Calculated properties

At the r2SCAN level, AgCu2I2Br2 (P-42m) (2 + 2 superlattice) shows a crystal density of 5.189 g/cc, a mean nearest-neighbour (NN) spacing of 2.529 Å, a lattice parameter a of 5.813 Å, a lattice parameter c of 12.29 Å, a mean I–neighbor distance (3 nearest neighbors) of 2.645 Å and a mean Br–neighbor distance (3 nearest neighbors) of 2.511 Å.
According to LAK, NiPtCu6 (I4mm) (superlattice with a 1 + 1 repeat) has a calculated band-gap energy of 0.0 eV.
At the MEAM (force field) level, Mn3Fe3Co2 (P21/m) (2 + 2 superlattice) shows an atomic volume of 12 Å^3/atom.
At the SOGGA level, SrCaTi2O6 (P4/mmm) (superlattice with a 1 + 1 repeat) shows an optical absorption threshold at 10 per micron of 2.658 eV, a R at 589 nm of 23.31 %, a real refractive index (589 nm) of 2.867, an optical extinction coefficient at a wavelength of 589 nm of 0.004, a real refractive index (193 nm) of 2.126 and an optical extinction coefficient at a wavelength of 193 nm of 1.015.
At the LDA level, Y2SnGe (C2/m) (superlattice with a 4 + 4 repeat) (remark: doubtful: it includes the strain energy of another functional's geometry) shows a ΔHf of -0.9 eV/atom.
According to r2SCAN, Zr2Ti2IrCu (Pmm2) (superlattice with a 2 + 2 repeat) has a calculated band-gap energy of 0.0 eV.
According to r2SCAN, TaMnO2F4 (P4/mmm) (superlattice with a 2 + 2 repeat) (remark: not the ground state) has a ΔHf of -2.7 eV/atom.
According to HSE06, LaYCd6 (P4/mmm) (superlattice with a 1 + 1 repeat) has a density of states N(E) averaged over approximately EF ± 0.4 eV of 0.302 states/eV per atom.
At the RPA@r²SCAN level, 2H-AuAlO2 shows a ΔHf of -1.8 eV/atom.
At the LDA level, HfZrCu2Ga2 (P-3m1) (superlattice with a 1 + 1 repeat) shows a density of states N(E) averaged over approximately EF ± 0.4 eV of 0.657 states/eV per atom.
At the AM05 level, BaSrLa2N2O2 (R3m) (superlattice with a 1 + 1 repeat) (remark: doubtful: it includes the strain energy of another functional's geometry) shows a ΔHf of -2.1 eV/atom.
At the r2SCAN level, CrFeIrPt (Pmm2) (superlattice with a 1 + 1 repeat) (remark: not the ground state) shows an atomic volume of 14 Å^3/atom.
According to r2SCAN, Cd2C3 (C2/m) has a crystal density of 5.731 g/cc, a mean nearest-neighbour (NN) spacing of 1.709 Å, a lattice parameter a of 6.799 Å, a lattice parameter b of 3.969 Å, a lattice parameter c of 6.140 Å and a lattice angle β of the conventional cell of 114.2 °.
At the r²SCAN+D3(BJ) level, a two-dimensional crystal of Mg2Ga2S5 (2L, parallel orientation, S eclipsing S) shows a conduction band minimum below the vacuum level of 3.8 eV.
At the PBEsol level, Zr4SiGe (P4/nbm) (superlattice with a 1 + 1 repeat) shows an elastic Debye temperature θD of 449.9 K.
At the r2SCAN level, InGaAl2Sb2As2 (P222) (superlattice with a 2 + 2 repeat) shows a ΔHf of 0.0 eV/atom.
According to r²SCAN+D3(BJ), HfTiBr6 (P-31m) (remark: doubtful: the k-mesh, or the interpolation on it, may be too coarse) has a net magnetization of 0.1 μB per atom.
At the PBEsol level, Sc2Ag2Cu2InGa (P-4m2) (superlattice with a 1 + 1 repeat) shows a density of states N(E) averaged over approximately EF ± 0.4 eV of 0.376 states/eV per atom, a Voigt–Reuss–Hill shear modulus of 33.92 GPa, a Young's modulus (Voigt–Reuss–Hill average) of 92.15 GPa, a Poisson's ratio (Voigt–Reuss–Hill average) of 0.358, an aggregate compressional wave velocity VP of 4.447 km/s and an isotropic aggregate VS of 2.090 km/s.
According to HSE06, MgZnSn2Sb4 (I-4) (superlattice with a 3 + 3 repeat) has a ΔHf of -0.2 eV/atom.
According to PBEsol+DMFT, Ba2ZrNbO6 (Pmma) (superlattice with a 2 + 2 repeat) has a highest long-lived on-site d-electron moment in the paramagnetic (PM) phase of 0.212 μ_B, an instantaneous d-shell moment (maximum over sites) of 1.481 μ_B and a mass enhancement m*/m of 1.254.
According to MS-B86bl, TaTiSi2 (Pmc21) (superlattice with a 2 + 2 repeat) has a density of states N(E) averaged over approximately EF ± 0.4 eV of 0.491 states/eV per atom.
At the N12 level, CrB-type YGe shows an atomic volume of 22 Å^3/atom.
According to HSE12s, YNi2Si2 (P4/nmm) has an atomic volume of 15 Å^3/atom. Experimentally, YNi2Si2 (I4/mmm) has a volume of 14.97 Å³/atom (diffraction).
According to PBEsol, Ni3Cd (P63/mmc) has a calculated band-gap energy of 0.0 eV.
According to RPA@r²SCAN, Y2ScGaC (P4/mmm) (remark: doubtful: it includes the strain energy of another functional's geometry) has a ΔHf of -0.6 eV/atom.
According to HSE06, Hf4Cr2ZnCd (Pmmm) (2 + 2 superlattice) has a density of states N(E) averaged over approximately EF ± 0.4 eV of 0.604 states/eV per atom.
According to EV93, Ba4Pt2AuZn (P-6m2) has a density of states N(E) averaged over approximately EF ± 0.4 eV of 0.751 states/eV per atom.
At the r²SCAN+rVV10 level, ZrVTe4 (P-3m1) (1 + 1 superlattice) shows a density of states N(E) averaged over approximately EF ± 0.4 eV of 0.572 states/eV per atom, a spin polarization around the Fermi energy of 54.48 % and a largest local spin magnetic moment μ_spin of 1.727 μ_B.
At the GW (G0W0@r²SCAN) level, CuBSeS (P-4) (superlattice with a 2 + 2 repeat) shows a median energy of optical excitations of 5.955 eV.
At the MACE-MPA-0 (machine-learned potential) level, NaLiCa2Cl6 (R3) (superlattice with a 2 + 2 repeat) shows a ΔHf of -2.3 eV/atom.
At the PET-OMat-S (machine-learned potential) level, Ti4Sn2CP (P-6m2) (superlattice with a 2 + 2 repeat) shows a Voigt–Reuss–Hill shear modulus of 69.10 GPa, a Young's modulus (Voigt–Reuss–Hill average) of 173.9 GPa, a Poisson's ratio (Voigt–Reuss–Hill average) of 0.258, an aggregate compressional wave velocity VP of 5.982 km/s, an isotropic aggregate VS of 3.414 km/s and an elastic Debye temperature θD of 443.5 K.
At the PET-OMAD-S (machine-learned potential) level, CdHgMg4S2Te3Se (Cm) (superlattice with a 1 + 1 repeat) shows an atomic volume of 29 Å^3/atom.